Calculated properties

tetragonal Ta<sub>2</sub>VSi<sub>2</sub> (space group P4/mbm, #127) | DFT (PBEsol) | V/N 14.7 Å³/atom
KVN2 (space group I41/amd) | MACE-MPA-0 (machine-learned potential) | V/N 17.7 Å³/atom
monoclinic Al<sub>3</sub>GaInSb<sub>5</sub> (space group Cm, #8) | DFT (PBEsol) | V/N 30.2 Å³/atom
cubic InNi<sub>3</sub> (space group Pm-3m, #221) | DFT (PBEsol) | V/N 12.5 Å³/atom
orthorhombic ScYO<sub>3</sub> (space group Pmn2<sub>1</sub>, #31) | r2SCAN meta-GGA | V/N 11.7 Å³/atom
tetragonal Pt<sub>2</sub>HfMgAs<sub>2</sub> (space group I-42d, #122) | PET-OMAD-S (machine-learned potential) | V/N 19.0 Å³/atom
tetragonal TaZrSi (space group P4/nmm, #129) | DFT (PBEsol) | V/N 17.8 Å³/atom
monoclinic ordered Sb<sub>2</sub>S<sub>0.5</sub>Te<sub>2.5</sub> (space group Cm, #8) | HSE06+D3 | V/N 31.2 Å³/atom
CeNiSb2 (space group P4/nmm) | DFT (PBEsol) | V/N 21.9 Å³/atom
CoPt4Ni4 (space group I4/mmm) | DFT (PBEsol) | V/N 12.7 Å³/atom
orthorhombic PtReHf<sub>2</sub> (space group Cmmm, #65) | HSE06 hybrid DFT | V/N 17.8 Å³/atom
orthorhombic Bi<sub>2</sub>CoScZr<sub>2</sub>Hf<sub>3</sub> (space group Ama2, #40) | HSE06 hybrid DFT | V/N 21.5 Å³/atom
monoclinic NbLuO<sub>4</sub> (space group C2/m, #12) | DFT (PBEsol) | V/N 14.6 Å³/atom
orthorhombic Bi<sub>2</sub>ZnBa<sub>2</sub> (space group Ibam, #72) | HSE06 hybrid DFT | V/N 38.0 Å³/atom; vs measured: volume 36.96 Å³/atom (200 K, diffraction)
monoclinic HgCd<sub>4</sub>S<sub>2</sub>TeSe<sub>2</sub> (space group Cm, #8) | Stillinger-Weber (force field) | V/N 27.7 Å³/atom
HfVGe (space group P4/nmm) | r2SCAN+SOC | V/N 16.4 Å³/atom